Calculated properties

Calculations on ordered Ga₀.₅Al₀.₅P₀.₅As₀.₅ (Pmm2, #25) with PBEsol (remark: without LO-TO splitting) yield a top zone-centre optical mode of 422 1/cm.

Calculations on Cs₂WO₃ (P-62c, #190) with PBEsol (remark: without LO-TO splitting) yield a top zone-centre optical mode of 919 1/cm.

Calculations on Ru₄NiGe₅ (C2/m, #12) with SevenNet-l3i5 (machine-learned potential) (remark: without LO-TO splitting) yield a top zone-centre optical mode of 217 1/cm.

With SevenNet-0 (machine-learned potential), we obtain for Hf₂NbWC₄ (C2/m, #12) (remark: without LO-TO splitting) a top zone-centre optical mode of 647 1/cm.

With PBEsol, we obtain for SrYFe₂O₅ (P4/mmm, #123) (remark: without LO-TO splitting) a top zone-centre optical mode of 607 1/cm.

As measured, C2H6O6 (P21/c) at ambient pressure has a highest zone-centre phonon of 3498 cm⁻¹ (295 K, polarized infrared reflectance). Calculations on C₂H₆O₆ (P2₁/c, #14) (pressurized to 1.5 GPa) with HSE06+D3 (remark: without LO-TO splitting) yield a top zone-centre optical mode of 3185 1/cm.

Calculations on ScTi4In5 (P4/mmm) with PET-OMat-S (machine-learned potential) (remark: without LO-TO splitting) yield a top zone-centre optical mode of 227 1/cm.

With PET-OMat-S+D3(BJ) (machine-learned potential), we obtain for AgAuIn2Te4 (I-4) (remark: without LO-TO splitting) a top zone-centre optical mode of 164 1/cm.

Calculations on CrSn₂TaO₈ (Immm, #71) with PBEsol (remark: without LO-TO splitting) yield a top zone-centre optical mode of 793 1/cm.

With PET-OMAD-S (machine-learned potential), we obtain for ordered LiTaSe₁.₅S₀.₅ (P3m1, #156) (remark: without LO-TO splitting) a top zone-centre optical mode of 362 1/cm.

Calculations on Pt₃AgIn₂ (P4/mmm, #123) with PET-OMAD-S (machine-learned potential) (remark: without LO-TO splitting) yield a top zone-centre optical mode of 178 1/cm.

Calculations on ordered Ta₀.₆₂₅Nb₀.₃₇₅ (Im-3m, #229) with PBEsol (remark: without LO-TO splitting) yield a top zone-centre optical mode of 196 1/cm.

Calculations on Ir₅Pd (P4/mmm, #123) with MACE-MPA-0 (machine-learned potential) (remark: without LO-TO splitting) yield a top zone-centre optical mode of 181 1/cm.

Calculations on ordered Ge₀.₈₇₅Si₀.₁₂₅ (P-4m2, #115) (uniaxial strain ε = +2% along [100]) with PET-OMAD-S (machine-learned potential) (remark: without LO-TO splitting) yield a top zone-centre optical mode of 374 1/cm.

With PET-OMat-S (machine-learned potential), we obtain for Mg₄ScAg₅ (P4/mmm, #123) (remark: without LO-TO splitting) a top zone-centre optical mode of 230 1/cm.

Calculations on HfNiGa2 (Cmcm) with SevenNet-0 (machine-learned potential) (remark: without LO-TO splitting) yield a top zone-centre optical mode of 237 1/cm.

With PET-OMAD-S (machine-learned potential), we obtain for Hf₄ZnGaN₂ (P-6m2, #187) (remark: without LO-TO splitting) a top zone-centre optical mode of 534 1/cm.

With PET-OMat-S (machine-learned potential), we obtain for HfSiGe₂ (Amm2, #38) (remark: without LO-TO splitting) a top zone-centre optical mode of 349 1/cm.

With PET-OMat-S (machine-learned potential), we obtain for PbGd₂NiO₅ (Immm, #71) (remark: without LO-TO splitting) a top zone-centre optical mode of 724 1/cm.

With PBEsol, we obtain for MgSn4N5 (Immm) (remark: without LO-TO splitting) a top zone-centre optical mode of 466 1/cm.

With MACE-MPA-0 (machine-learned potential), we obtain for Co₇Ni₃ (C2/m, #12) (remark: without LO-TO splitting) a top zone-centre optical mode of 243 1/cm.

Experiment gives unstrained MgSiN2 (wurtzite-derived orthorhombic, Pna21) a highest zone-centre phonon of 1026 cm⁻¹ (powder, Raman). Calculations on chalcopyrite MgSiN₂ ((001) plane strained biaxially by +2.4%, remaining dimensions unchanged) with PBEsol (remark: without LO-TO splitting) yield a top zone-centre optical mode of 828 1/cm.

Calculations on AuCuIn₂ (P-6m2, #187) with PBEsol (remark: without LO-TO splitting) yield a top zone-centre optical mode of 183 1/cm.

With LDA, we obtain for a sheet of AlSe (+2% biaxial strain in its plane) (remark: without LO-TO splitting) a top zone-centre optical mode of 454 1/cm.